Computed values

Within DFT-r2SCAN, ZrNb3Ti4Ge4 (Amm2) is found to have a mean interatomic distance between zirconium and its 5 nearest neighbouring atoms of 2.719 angstrom.
Within AM05, mercury(II) hexafluorosilicate (R-3) is found to have an electron band mass of 0.62 m₀.
Cd2SrAs2 (P-3m1) was studied in DFT-PBEsol (remark: without LO-TO splitting), where its highest phonon wavenumber at q = 0 (without LO–TO splitting) equals 168 1/cm.
Within DFT-PBEsol, CdZn3S2Se2 (R3m) (at the lattice parameters of MgZn3S2Se2) (remark: doubtful) is found to have a static dielectric constant of 9.9.
Within DFT-PBEsol, alpha-ThSi2-type lanthanum digermanide is found to have a volume per atom of 23.3 Å³ per atom.
Sr3TiSn2O9 (P-3m1) was studied in DFT-HSE06, where its Debye temperature from elastic wave velocities equals 590.5 K.
Within DFT-PBEsol, CdCu3O4 (R3m) is found to have a ΔEf of -0.53 eV atom⁻¹.
Within DFT-r2SCAN, BeZn3Te4 (P3m1) is found to have a lowest zone-centre optic mode frequency (negative when imaginary) of 37.22 1/cm.
Within HSE12, Ir4Cu3 (R3) (pressurized to 20 GPa) is found to have a computed electronic band gap of 0.00 eV.
Within DFT-r2SCAN, Fe3Co4Ge (P4/mmm) (pressurized to 4 GPa) is found to have a volume per atom of 11.3 Å³ per atom.
Within vdW-DF3-opt1, YFI2 (P63/mmc) is found to have a volume per atom of 27.4 Å³ per atom.
Within DFT-PBEsol, silver metavanadate (R-3) is found to have a ΔEf of -1.67 eV atom⁻¹.
Within DFT-HSE06, TiWAl (P6_3/mmc) is found to have a volume per atom of 15.4 Å³ per atom.
Within DFT-r2SCAN, TiCo4Ag3 (I4/mmm) (remark: doubtful) is found to have a magnetic moment per atom of 0.72 Bohr magnetons per atom.
γ-indium monoselenide (under +3.38% shear between [1-100] and [11-20]) was studied in PET-OMat-S+D3(BJ) (machine-learned potential), where its strain energy per atom equals 2.126 meV per atom and its shear stress σs equals 0.708 GPa.
Within DFT-r2SCAN, Hg2SiTe4 (I-42m) is found to have a lowest zone-centre optic mode frequency (negative when imaginary) of 32.14 1/cm and a direction-averaged lattice contribution to the thermal conductivity at 300 K with every element isotopically pure of 0.968 W/(m·K).
OsGaTl (I4mm) was studied in DFT-PBEsol, where its single-crystal elastic constant C13 equals 60.42 GPa, its single-crystal elastic constant C33 equals 138.0 GPa, its single-crystal elastic constant C44 equals 58.83 GPa, its νH equals 0.280, its isotropic aggregate VP equals 3.544 km s⁻¹ and its speed of sound (shear waves, polycrystal) equals 1.959 km s⁻¹.
KCuI2 (I-42d) was studied in rev-vdW-DF2 (remark: doubtful: it relaxed to a cell whose proportions differ from the given one's by over 8%), where its volume per atom equals 35.1 Å³ per atom.
Within HSE03, Pd5Ge7 (I4mm) is found to have a N(E) within ~0.4 eV of EF of 0.319 states/eV per atom.
Hf2TiAl (P4/mmm) was studied in DFT-r2SCAN, where its volume per atom equals 19.0 Å³ per atom.
Within r²SCAN+rVV10+SOC, Ge2P2Te5 (P-3m1) is found to have a ΔEf of 0.11 eV atom⁻¹.
Within DFT-r2SCAN, In3Ga2P4Sb (Cm) is found to have a hole effective mass (harmonic mean over directions) of 0.151 m₀, a maximum phonon frequency at Γ (simulation cell) of 356.1 1/cm and an E_mix (ref. In5P4Sb and Ga5P4Sb, both Cm) of 2.986 meV per atom.
Hg4Cu4As3P (I4mm) was studied in PET-OMAD-S (machine-learned potential), where its volume per atom equals 17.7 Å³ per atom.
Within PET-OMat-S+D3(BJ) (machine-learned potential), Sr4Te3S (Pm-3m) is found to have a ΔEf of -1.84 eV atom⁻¹.
Within HSEsol, nickel(II) sulfide (R-3m) is found to have a N(E) within ~0.2 eV of EF of 0.501 states/eV per atom and a mean magnitude of the group velocity on the Fermi surface of 5.652 10⁵ m/s.
yttrium niobate (P2/c) (-2.4% [100] uniaxial strain) was studied in HISS, where its volume per atom equals 11.9 Å³ per atom. Experiment gives unstrained YNbO4 (C2/c) a volume of 12.22 Å³/atom (diffraction).
Cu2CdSiSe4 (Pmn2_1) (+1% [100] uniaxial strain) was studied in PET-OMat-S (machine-learned potential), where its volume per atom equals 23.1 Å³ per atom.
Within DFT-HSE06, LiNbRhIn (F-43m) is found to have a computed electronic band gap of 1.11 eV.
Ag2ZnSiTe4 (I-4) was studied in DFT-r2SCAN, where its ΔEf equals -0.23 eV atom⁻¹.
zirconium titanate (Pc) was studied in DFT-HSE06, where its ΔEf equals -3.38 eV atom⁻¹. When ZrTiO4 (alloy, Pbcn) is measured, the formation enthalpy is -2024 kJ/mol, or -3.497 eV/atom (298 K, oxide-melt solution calorimetry).
Within TPSSh, Mg2Zn2STe2Se (Pm) is found to have a computed electronic band gap of 1.73 eV.
Within HISS, Zr2Tl (I4/mmm) is found to have a volume per atom of 22.9 Å³ per atom.